CdAu2F8 (P4/mcc); r²SCAN; formation energy: -1.6 eV per atom
ordered Ta0.5Nb0.5O2 (C2/m); HSEsol; formation energy: -2.7 eV per atom
ScNiBN (P4/nmm); r²SCAN; formation energy: -1.2 eV per atom
LaGaTe2 (P21/m); r2SCANh; formation energy: -1.3 eV per atom
Fe5Al4 (I4/mmm); r²SCAN; formation energy: -0.2 eV per atom
ordered Mg1.875Zn0.125C (F-43m); r2SCANh; formation energy: 0.2 eV per atom
α-tin(II) selenide (Pnma); r2SCAN+rVV10; formation energy: -0.5 eV per atom; vs experiment: formation enthalpy = -91 kJ/mol (298 K, thermochemical tables)
Ba4Nb2O9 (P63/m); r²SCAN; formation energy: -3.2 eV per atom
LaPd4P2 (P42/mnm); r²SCAN; formation energy: -0.9 eV per atom
MnMoSeO6 (P21212); r2SCAN+U+rVV10; formation energy: -1.6 eV per atom
Ba8Pt5 (Amm2); r²SCAN; formation energy: -0.7 eV per atom
Y4Sb3Se (Cmmm); r²SCAN; formation energy: -1.6 eV per atom
LiCrGeO4 (P4322); r2SCAN+U+rVV10; formation energy: -2.2 eV per atom
BaTiGeSi2O9 (Ama2); r²SCAN; formation energy: -2.9 eV per atom
Zr6O (P-31c); r²SCAN; formation energy: -0.9 eV per atom
Hf3Zr6N (Cmc21); r²SCAN; formation energy: -0.4 eV per atom